Computed values

[PBE+D3(BJ)] Sb2Se2Te in R3m: lattice parameter along the a axis = 4.108 Å, lattice constant c = 28.58 Å, D_calc = 6.309 g/cc, average distance from each atom to its closest neighbor = 2.909 Å, shortest Se–neighbor distance in the first coordination shell = 2.824 Å, longest center-to-vertex distance in the Se coordination polyhedron = 3.007 Å [measured: a = 4.112, c = 29.495 Å (diffraction)]
[r2SCAN] ZrTi3Si3Ge in Pm, +3.6% (001) biaxial strain: lattice parameter along the a axis = 5.307 Å, b-axis length = 3.788 Å, lattice constant c = 7.088 Å, D_calc = 4.926 g/cc, average distance from each atom to its closest neighbor = 2.576 Å, shortest Ti–neighbor distance in the first coordination shell = 2.597 Å
[PBEsol] Ta6NbC7 in R-3m, under 3 GPa pressure: lattice parameter along the a axis = 3.134 Å, lattice constant c = 53.72 Å, D_calc = 13.77 g/cc, average distance from each atom to its closest neighbor = 2.213 Å, shortest Nb–neighbor distance in the first coordination shell = 2.224 Å, longest center-to-vertex distance in the Nb coordination polyhedron = 2.224 Å
[PBE] HfTaN2 in P-3m1: lattice parameter along the a axis = 3.013 Å, lattice constant c = 5.861 Å, D_calc = 13.96 g/cc, average distance from each atom to its closest neighbor = 2.258 Å
[PBEsol] Nd2Li3Ag in R-3m, uniaxial strain ε = +2% along [0001]: lattice parameter along the a axis = 5.531 Å, lattice constant c = 15.18 Å, D_calc = 5.167 g/cc, average distance from each atom to its closest neighbor = 2.959 Å, shortest Ag–neighbor distance in the first coordination shell = 2.992 Å, longest center-to-vertex distance in the Ag coordination polyhedron = 3.234 Å
[PBE] kesterite-type Cu2ZnSnSe4, uniaxial strain ε = -1.5% along [001]: lattice parameter along the a axis = 5.803 Å, lattice constant c = 11.36 Å, D_calc = 5.447 g/cc, average distance from each atom to its closest neighbor = 2.465 Å, shortest Cu–neighbor distance in the first coordination shell = 2.433 Å, longest center-to-vertex distance in the Cu coordination polyhedron = 2.439 Å [measured: unstrained Cu2ZnSnSe4 (I-4): a = 5.685, c = 11.329 Å; unstrained Cu2ZnSnSe4 (tetragonal, I-4): density = 5.62 g/cm³ (experimental)]
[PBE] Co2Pd in P-3m1, uniaxial strain ε = -0.75% along [0001]: lattice parameter along the a axis = 2.634 Å, lattice constant c = 6.254 Å, D_calc = 9.913 g/cc, average distance from each atom to its closest neighbor = 2.491 Å, shortest Pd–neighbor distance in the first coordination shell = 2.634 Å, longest center-to-vertex distance in the Pd coordination polyhedron = 2.663 Å
[r2SCAN] Nb3Sn in Pm-3m, -0.5% biaxial strain in the (111) plane: lattice parameter along the a axis = 4.204 Å, D_calc = 8.886 g/cc, average distance from each atom to its closest neighbor = 2.963 Å, shortest Nb–neighbor distance in the first coordination shell = 2.963 Å, longest center-to-vertex distance in the Nb coordination polyhedron = 2.981 Å, lattice strain Δd/d0 of the (111) planes = 0.413 % [measured: unstrained Nb3Sn (Cr3Si type, Pm-3n): density = 8.95 g/cm³]